Calculated properties

Sn2SSe (Amm2) / rVV10 / density 5.394 g/cm³ / mean distance to the nearest neighbour 2.693 Å / lattice constant a 4.265 Å / lattice constant b 4.245 Å / lattice constant c 11.85 Å / mean distance from the Sn site to its 5 nearest neighbours 2.952 Å
Nb2Si3C3Sn2 (R3m) / PET-OMat-S (machine-learned potential) / volume 15.8 Å³/atom
defect chalcopyrite HgGa2Se4, uniaxial [001] strain of +1.5% / GW (G0W0@PBE) / calculated smallest direct gap 1.786 eV [measured: unstrained HgGa2Se4 (thiogallate, I-4): smallest direct gap 1.95 eV (300 K, optical)]
WMoO6, two-dimensional (2D) nanosheet, εxx = +1.5%, other strain components zero, x ∥ shortest lattice vector / PBEsol+U / electron effective mass 0.35 m_e
TaReS4 (P-6m2) / LDA+SOC / density of states within about 0.2 eV of the Fermi level 0.742 states/eV per atom
MnWSb2 (P-3m1), under 6 GPa / GGA-PBE (remark: doubtful: the k-mesh, or the interpolation on it, may be too coarse) / density of states at the Fermi level 0.576 states/eV per atom / mean Fermi velocity 3.280 10⁵ m/s / spin polarisation near the Fermi level -19.95 %
cubic PbZrO3 (Pm-3m) / GGA-PBEsol (remark: without LO-TO splitting) / highest zone-center phonon 556 cm-1
HfZr3Se8 (Pmmm) / GGA-PBEsol (remark: doubtful) / density of states within about 0.4 eV of the Fermi level 0.405 states/eV per atom
Sc3BN4 (Pm), under 6 GPa / r²SCAN / calculated band gap 1.05 eV
Ti2CoCu (P4/mmm) / SevenNet-0 (machine-learned potential) / volume 13.7 Å³/atom
CaCl2 (Fm-3m), biaxially strained by +2% in the (001) plane / GW (G0W0@PBE) / calculated smallest direct gap 7.696 eV [measured: unstrained CaCl2 (Pnnm): band gap 10.5 eV (single crystal, XPS and quantum yield)]
Pb2ZrSnSe6 (Cm), +2.25% shear strain between [100] and [010] / PBE0@PBE / calculated smallest direct gap 2.272 eV
ZrTi3Si4 (Pm) / r2SCAN+rVV10 (remark: doubtful: it includes the strain energy of another functional's geometry) / formation energy -0.84 eV/atom
low quartz (SiO2), biaxially strained by +0.75% in the (0001) plane / rigid-ion Morse (force field) / energy relative to the unstrained cell 0.403 meV/atom / mean in-plane stress, positive in tension 0.672 GPa
HgZnS2 (P6_3mc) / PET-OMat-S (machine-learned potential) / formation energy -0.44 eV/atom
stannite Cu2ZnSnSe4 / GGA-PBEsol / formation energy -0.37 eV/atom [measured: Cu2ZnSnSe4 (I-4): formation enthalpy -391.91 kJ/mol (298 K, calorimetry from elements)]
antifluorite Mg2Ge (Fm-3m) / r2SCAN+rVV10 / hole mass (harmonic mean over directions) 0.201 m_e [measured: hole mass 0.31 m_e]
TiMoN2 (P-3m1) / revPBE / density of states within about 0.2 eV of the Fermi level 0.307 states/eV per atom / mean Fermi velocity 3.553 10⁵ m/s / shear modulus (Hill average) 206.8 GPa / Young's modulus (Hill average) 504.6 GPa / elastic constant C11 511.2 GPa / elastic constant C12 169.8 GPa
RhAg4 (P-1), lattice parameters set to CoAg4 values / r²SCAN / calculated band gap 0.00 eV
YScAl2O6 (P-3m1), lattice parameters set to YLuAl2O6 values / MACE-MPA-0 (machine-learned potential) / lowest optical phonon at the zone centre (negative if imaginary) 120.3 cm⁻¹
AuCuSnSb (P3m1) / PET-MAD-S 1.6 (machine-learned potential) / elastic constant C44 26.57 GPa / Poisson's ratio (Hill average) 0.346 / longitudinal speed of sound in a polycrystal 3.526 km/s / transverse speed of sound in a polycrystal 1.713 km/s / elastic Debye temperature 207.5 K
Cu2Fe2Nb2O9 (P-3c1) / PBE+U / formation energy -2.02 eV/atom
olivine-type Mg2SnS4, +2.4% strain along [010], no Poisson relaxation / LDA / hole mass (harmonic mean over directions) 0.903 m_e
HfZr4O10 (I4/mmm), biaxially strained by -1.5% in the (001) plane / GGA-PBEsol / electron effective mass 0.71 m_e
wurtzite HgTe / BLYP / volume 40.4 Å³/atom [measured: HgTe (F-43m): volume 33.85 Å³/atom (diffraction)]
KYIrO4 (I4mm) / GGA-PBE / density of states within about 0.2 eV of the Fermi level 0.690 states/eV per atom / largest spin moment on one atom 0.000 μB
ZnCr2O4 (I4_1/amd), +2.25% (001) biaxial strain, out-of-plane dimension fixed / LDA / magnetic moment 0.00 μB/atom
Ge8SSe7 (Pm), biaxially strained by +1.2% in the (001) plane / LDA / volume 21.5 Å³/atom
CrVSe4 (Imma) / HSE06 / magnetic moment 0.60 μB/atom
WTaIrPt (Pmm2) / GGA-PBEsol / volume 15.3 Å³/atom
ZrTiS4 (P-4m2) / MACE-MPA-0 (machine-learned potential) / volume 19.2 Å³/atom
Zr2FeAu3 (R-3m) / optB88-vdW (remark: doubtful) / volume 18.1 Å³/atom